At the GFN1-xTB (tight binding) level, PtNi7Si8 in Cm (-3% uniaxial strain along [010]) (remark: doubtful: it relaxed to a cell whose proportions differ from the given one's by over 8%) shows an energy relative to the unstrained cell of 1.862 meV/atom and a uniaxial stress, positive in tension of -1.452 GPa.
According to r2SCAN, WTiO4 in Cmmm (+3% biaxial strain in the (010) plane) has a longest distance from O to its first shell of neighbours of 2.034 Å and a strain normal to the (010) plane of -1.362 %.
At the PET-MAD-S 1.6 (machine-learned potential) level, InBSF4 in F-43m shows a lowest optical phonon at the zone centre (negative if imaginary) of -74.70 cm⁻¹.
According to rev-vdW-DF2, MgSnZn2O4 in Cm (+4.5% uniaxial strain along [001]) has a mean electron effective mass of 0.23 electron masses.
At the WC level, TiCoNi2Al2 in P3m1 shows a density of states within about 0.2 eV of the Fermi level of 0.778 states/eV per atom.
At the PW91 level, MoVN2 in P4/mmm (remark: doubtful) shows a density of states within about 0.2 eV of the Fermi level of 0.767 states/eV per atom.
At the LDA level, MnS in P63/mmc (at 2.5 GPa) shows a largest spin moment on one atom of 3.147 μB. Experiment gives MnS (α, Fm-3m) at ambient pressure an ordered moment of 5 μB (for Mn, 4.2 K).
At the TPSS level, cubic ReO3 in Pm-3m (remark: doubtful) shows a density of states within about 0.2 eV of the Fermi level of 0.226 states/eV per atom.
At the PBE level, a two-dimensional structure of TiMoS2Se2 (remark: doubtful) shows a work function of 5.4 eV.
At the revPBE level, Na in Im-3m shows a density of states within about 0.2 eV of the Fermi level of 0.452 states/eV per atom, a mean Fermi velocity of 11.02 10⁵ m/s, a Drude plasma energy (mean over directions) of 6.040 eV and a resistivity times mean free path, ρλ (mean over directions) of 14.56 10⁻¹⁶ Ω m². Experiment gives Na (Im-3m) a plasma energy of 5.7 eV (by fitting optical data).
At the PET-OMAD-S (machine-learned potential) level, ZrTiSiGe in Pm shows a formation energy of -0.8 eV per atom.
At the PBEsol level, Mg2HgZnO4 in P4mm shows a formation energy of -1.7 eV per atom.
According to RPBE, a two-dimensional structure of Pt4Tl2Bi3I3 (remark: doubtful) has an ionization potential of 4.5 eV.
At the r2SCAN level, a two-dimensional structure of YSnSbS4 (remark: doubtful) shows an ionization potential of 5.8 eV.
At the PBEsol level, FePt2Cu in Pmmm (-1% uniaxial strain along [010]) shows a lattice constant a of 3.592 Å, a lattice constant b of 3.834 Å, a lattice constant c of 3.908 Å, a density of 15.72 g/cm³, a mean distance to the nearest neighbour of 2.627 Å and a shortest distance from Fe to its first shell of neighbours of 2.627 Å. When unstrained FePt2Cu (tulameenite, P4/mmm) is measured, the density is 15.21 g/cm³.
According to SevenNet-0 (machine-learned potential), AgAlOSe in R3m has a bulk modulus of 54 GPa.
According to PBEsol, TiCr2Ge6 in C222 has a density of states within about 0.2 eV of the Fermi level of 0.411 states/eV per atom, a spin polarisation near the Fermi level of -5.58 % and a largest spin moment on one atom of 1.069 μB.
At the AM05 level, body-centered cubic Au (remark: doubtful) shows a density of states within about 0.2 eV of the Fermi level of 0.272 states/eV per atom.
According to r2SCAN, YNbO4 in P-4m2 has a lattice constant a of 3.571 Å, a lattice constant c of 5.395 Å, a density of 5.934 g/cm³, a mean distance to the nearest neighbour of 2.093 Å, a shortest distance from Nb to its first shell of neighbours of 2.016 Å and a longest distance from Nb to its first shell of neighbours of 2.016 Å. When YNbO4 (β-fergusonite, C2/c) is measured, the density is 5.57 g/cm³ (calculated from cell).
According to PBE, NiAg in Cmmm (remark: doubtful) has a density of states within about 0.2 eV of the Fermi level of 1.165 states/eV per atom and a spin polarisation near the Fermi level of -61.68 %.
According to PBE+D3(BJ), AlB5As6 in Amm2 has a volume of 19 Å³ per atom.
According to PBE, MnFeNiO4 in Imma (at 7.5 GPa) (remark: doubtful: the average over energy may be far from the value at the Fermi level itself, and can even change the other way) has a spin polarisation near the Fermi level of 70.41 %.
At the PBE+D4 level, GaSe in Fm-3m shows a density of states within about 0.2 eV of the Fermi level of 0.400 states/eV per atom, a mean Fermi velocity of 10.10 10⁵ m/s and an energy relative to the R3m structure of 138.8 meV/atom.
At the PBE+D3(BJ) level, W4S3Se5 in Cm (-3% uniaxial strain along [010]) shows a calculated smallest direct gap of 1.181 eV.
At the PBE+U level, Fe3Co3B4O12 in R3 shows a largest spin moment on one atom of 3.730 μB.
According to PBEsol, HfNb4N5 in Immm (at 15 GPa) has a longest distance from Hf to its first shell of neighbours of 2.154 Å and a change in volume of -4.209 %.
According to LAK, Lu2ScAlO6 in P4/mmm has a mean electron effective mass of 0.51 electron masses.
At the PBE level, Ga2AlN3 in P3m1 (P3m1 order with 17% unlike pairs) (remark: doubtful: it includes the strain energy of another functional's geometry) shows an energy relative to the P3m1 order with 33% unlike pairs of -0.850 meV/atom.
At the rigid-ion Morse (force field) level, Mg2TiSiO6 in Cm shows a shear modulus (Hill average) of 63.33 GPa, a Young's modulus (Hill average) of 162.2 GPa, a Poisson's ratio (Hill average) of 0.280, a longitudinal speed of sound in a polycrystal of 7.892 km/s, a transverse speed of sound in a polycrystal of 4.360 km/s and an elastic Debye temperature of 650.5 K.
According to AM05, KTlCr2F6 in Fm-3m (+1% biaxial strain in the (001) plane) has a volume of 15 Å³ per atom.
According to PBEsol, HgCdSSe in R3m (on the lattice of PbCdSSe) has a mean distance to the nearest neighbour of 2.601 Å and a mean distance from the Hg site to its 4 nearest neighbours of 2.719 Å.
According to PBE+D3(BJ), TaW2SnSe3S5 in P3m1 (+1.6% biaxial strain in the (0001) plane) (remark: doubtful: the k-mesh, or the interpolation on it, may be too coarse) has a lattice constant c of 24.65 Å, a density of 7.300 g/cm³, a mean distance to the nearest neighbour of 2.512 Å and a strain normal to the (0001) plane of -1.195 %.